First-principles data

Within r2SCAN+U, NiIn₂O₅ (nickel indium oxide) (P1̄, no. 2) is found to have a calculated density of 6.40 g/cc, a ΔE vs. competing phases of 121 meV per atom and a density of states at the Fermi level of 0.29 per eV per atom.
ScZrN (scandium zirconium nitride) (P6₃mc, no. 186) was studied in r²SCAN, where its calculated density equals 5.33 g/cc, its ΔE vs. competing phases equals 38 meV per atom, its cohesive energy per atom equals 6.26 eV/atom and its density of states at the Fermi level equals 0.38 per eV per atom.
Ga₂O (gallium oxide) (I4̄2d, no. 122) (no spin) was studied in r²SCAN, where its volume per atom equals 14.8 A^3/atom.
ZnCd₂Cu₄Ni₃Hf₂ (Cmc2₁, no. 36) was studied in r2SCAN+rVV10, where its calculated density equals 10.84 g/cc, its cohesive energy per atom equals 4.31 eV/atom and its density of states at the Fermi level equals 0.596 per eV per atom.
Within r²SCAN, intermetallic NbV₄Ga₃ (Im3̄m, no. 229) is found to have a magnetization M of 0.00 μB per atom.
Within r2SCANh, Ti₂RuO₆ (titanium ruthenium oxide) (Pmn2₁, no. 31) is found to have a heat of formation of -2.62 eV/atom.
Eu₂Y₂Se₅ (europium yttrium selenide) (C2/m, no. 12) was studied in r²SCAN, where its calculated density equals 5.44 g/cc, its ΔE vs. competing phases equals 8 meV per atom, its cohesive energy per atom equals 5.07 eV/atom and its density of states at the Fermi level equals 0.14 per eV per atom.
ZnCr4N5 (I4/m) was studied in r²SCAN, where its largest local moment equals 2.23 μB, its J_s equals 0.00 T, its abs(P(E_F)) equals 0.00 % and its energy by which FM order is favored over the best competing order equals -112 meV per magnetic atom.
ScGaHfO5 (Cmc21) was studied in r²SCAN, where its calculated smallest valence-to-conduction band separation at the same k-point equals 4.56 eV.
intermetallic Mo₂MnIr₉ (R3̄m, no. 166) was studied in r2SCAN+rVV10, where its heat of formation equals -0.29 eV/atom.
Within r²SCAN, Zr2O (Amm2) (no spin) is found to have a calculated density of 6.64 g/cc, a cohesive energy per atom of 6.70 eV/atom and a density of states at the Fermi level of 0.383 per eV per atom.
Within r2SCAN+rVV10, PNTe (P-1) is found to have a ΔE vs. competing phases of 98 meV per atom and a cohesive energy per atom of 3.77 eV/atom.
Within r2SCAN+rVV10, Mo3CoP4 (Pnnm) is found to have a heat of formation of -0.56 eV/atom.
Within r2SCAN+rVV10, intermetallic CsKAuBi (Ama2, no. 40) is found to have a calculated density of 6.15 g/cc, a ΔE vs. competing phases of 25 meV per atom and a cohesive energy per atom of 2.50 eV/atom.
PtOF₂ (P2₁/c, no. 14) was studied in r2SCAN+rVV10, where its heat of formation equals -1.14 eV/atom.
When AlMn2B2 (Cmmm) is measured, the band gap is 0 eV (metallic, no gap). Within r2SCAN+DMFT at 600 K with a fixed double counting, paramagnetic, MAB phase AlMn₂B₂ (double counting: fixed, bands: r2scan, kelvin: 600) is found to have a band gap of the paramagnetic state from DMFT of 0.0 eV, a long-lived local magnetic moment (DMFT) of 0.45 μB and a DMFT local moment μ_loc (instantaneous) of 1.87 μB.
WMo2O7 (Pc) was studied in r2SCAN+rVV10 (remark: the magnetic order is undecided), where its magnetization M equals 0.01 μB per atom.
Ba2CuZrN3 (Cmcm) was studied in r²SCAN, where its calculated band gap equals 0.00 eV.
Within PBEsol, intermetallic CuAuGa₂Al₂ (P4mm, no. 99) (compare: mixture) is found to have a V_0 (PBEsol) of 16.95 A^3/atom and an E_f (PBEsol) of -0.245 eV/atom.
Within r²SCAN, intermetallic V₃Re₄Mn (Im3̄m, no. 229) is found to have a K_0 of 285 GPa.
Within r²SCAN, BaNi₃Se₄ (barium nickel selenide) (P2₁/c, no. 14) is found to have a largest local moment of 0.94 μB, a J_s of 0.00 T and an abs(P(E_F)) of 0.00 %.
Within r2SCAN+rVV10, NbNi3Se5 (Pmn21) is found to have a calculated band gap of 0.00 eV.
Within r²SCAN, W₄Fe₂Ge (tungsten iron germanide) (Cmmm, no. 65) is found to have a calculated density of 14.83 g/cc, a ΔE vs. competing phases of 105 meV per atom, a cohesive energy per atom of 6.36 eV/atom and a density of states at the Fermi level of 0.47 per eV per atom.
Within r²SCAN, intermetallic V₂AgAl (I4/mmm, no. 139) is found to have a largest local moment of 2.17 μB, a J_s of 0.00 T, an abs(P(E_F)) of 0.00 % and an energy by which FM order is favored over the best competing order of -277 meV per magnetic atom.